Computed values

* BeMgTe$_{2}$ (P3): r2SCAN+rVV10 calculated bandgap energy 0.82 eV
* W$_{5}$SrSi$_{3}$ (Pmma): DFT (r2SCAN) decomposition energy (negative if stable) 59 meV per atom
* ordered Sr$_{0.5}$Ca$_{0.5}$S (I4$_{1}$/amd): DFT (r2SCAN) ΔH$_{f}$ -2.44 eV per atom
* RuScSr$_{2}$O$_{6}$ (P2$_{1}$/c): hybrid DFT (HSE06) calculated bandgap energy 2.05 eV
* MgSiO3 (R32): DFT (r2SCAN) volume per atom 8.6 Å3/atom [measured: MgSiO3 (Pbca): volume 10.39 Å³/atom (diffraction)]
* Pd$_{6}$LaSi$_{3}$ (Pnma): DFT (r2SCAN) magnetization M 0.00 μ_B/atom
* CuRuO4 (P2/c): r2SCAN+rVV10 largest site-resolved magnetic moment 1.02 Bohr magnetons, magnetisation μ$_{0M}$ 0.20 T, abs((N_↑ − N_↓)/(N_↑ + N_↓)) at E$_{F}$ 99 %
* WTiO$_{5}$ (P2$_{1}$/c): PET-MAD, harmonic, on a structure that the potential relaxed and DFT didn't lowest zone-center optical phonon frequency (MLIP, imaginary shown as negative) 52 cm⁻¹, highest zone-centre mode wavenumber from an ML force field neglecting LO/TO splitting 943 cm⁻¹, lowest cell-doubling zone-boundary phonon frequency (MLIP, imaginary modes shown as negative) 35 cm⁻¹, most negative phonon frequency (MLIP, 0 if no imaginary modes) 0 cm⁻¹, highest phonon wavenumber calculated with a machine-learning force field 978 cm⁻¹, ⟨ω$_{ph}$⟩ (ML potential) 390 cm⁻¹